formula  symmetry  system  theory  volume [Å³ per atom]  lab value
Zn(IO3)2  No. 14  -  r²SCAN+rVV10  14  -
TbIr4B4  No. 86  -  r²SCAN+rVV10  13  -
CsPbCu4Br7  No. 216  -  r²SCAN+rVV10  29  -
InSn3  No. 221  -  r²SCAN+rVV10  27  -
MgAlPS  R3m  -  DFT (r2SCAN)  22  -
CrTi2V2O8  No. 1  -  r²SCAN+U  10  -
Li5Ag(PO4)2  No. 6  -  DFT (r2SCAN)  10  -
BiWSe2  P-6m2  -  r²SCAN+rVV10  25  -
Sr2RhMoO6  No. 87  -  r²SCAN+U  12  -
BaMg2WN4  No. 152  -  DFT (r2SCAN)  15  -
CoSbS  Pbca  -  DFT (r2SCAN)  17  volume 16.90 Å³/atom (diffraction)
KNaTeS2  No. 36  -  r²SCAN+rVV10  26  -
(NO2)NbF6  No. 65  -  r²SCAN+rVV10  13  -
Si3F10  No. 5  -  hybrid DFT (HSE06)  20  -
Zr6BeAl3C8  Pm  -  r²SCAN+rVV10  12  -
SnBi2Sb2  No. 156  spin polarization neglected  r²SCAN+rVV10  31  -
BiNbO4  No. 15  -  DFT (r2SCAN)  13  BiNbO4 (P-1): volume 13.55 Å³/atom (diffraction)
Na4C4As  R-3m  -  DFT (r2SCAN)  19  -
LiMg6Ga2AlTe9  No. 8  -  r²SCAN+rVV10  32  -
Sc3Al5O12  No. 230  -  DFT (r2SCAN)  10  -
Th2CdP2O2  No. 115  -  DFT (r2SCAN)  20  -
CdAlAsSe  R3m  -  hybrid DFT (HSE06)  25  -
Nb2BAs  No. 194  -  DFT (r2SCAN)  15  -
MnAl3Sb3Se  No. 160  -  hybrid DFT (HSE06)  29  -
RbSn2B7N7(PF6)F4  No. 7  -  hybrid DFT (HSE06)  18  -
Ge3SbTe2  No. 164  -  r²SCAN+rVV10  25  -
CrRh3  No. 194  -  DFT (r2SCAN)  14  -
CsMo3Te3  No. 176  -  DFT (r2SCAN)  30  -
Cu5ZnPt2O8  No. 65  -  r²SCAN+U  11  -
Y5Ga2Pb13  No. 6  spin polarization neglected  DFT (r2SCAN)  28  -
Ta3BC2  P-3m1  -  DFT (r2SCAN)  11  -
TcC  No. 187  -  DFT (r2SCAN)  10  -